DFT results

tantalum silicide (Ta$_{3}$Si) [I4/mmm], with the lattice vectors of Zr$_{3}$Si
functional: HSE
DOS near E$_{F}$ (about ±0.2 eV): 0.905 states/eV per atom
mean Fermi speed: 3.213 10⁵ m/s

γ-TaNO, uniaxial ε_[001] = -4.5%, ε$_{⊥}$ = 0
functional: r²SCAN
remark: without LO-TO splitting
highest-frequency Γ mode without LO–TO splitting: 1019 cm⁻¹
experimental value: unstrained TaNO (P21/c): highest zone-centre phonon = 835 cm⁻¹ (powder, Raman at ambient conditions)

Y-Pd-Cu compound Y$_{3}$Pd$_{2}$Cu [P4/mmm]
functional: PET-OMat-S (machine-learned potential)
formation energy: -0.7 eV/atom

Ba3SrGa4Si4 [P-6m2], -2.25% uniaxial strain along [0001]
functional: HISS
volume per atom: 25 Å³ per atom

Cs2H2FCl3 [Fmm2], -1.2% uniaxial strain along [100]
functional: AM05
volume per atom: 29 Å³ per atom

In$_{2}$Ga$_{2}$Te$_{5}$Se [Cm]
functional: PET-OMat-S+D3(BJ) (machine-learned potential)
formation energy: -0.3 eV/atom

BeZn$_{4}$Se$_{2}$Te$_{3}$ [Cm], under 2 GPa
functional: GGA-PBEsol
volume per atom: 24 Å³ per atom

RbCdIrBr$_{5}$Cl [P1]
functional: r²SCAN
formation energy: -1.1 eV/atom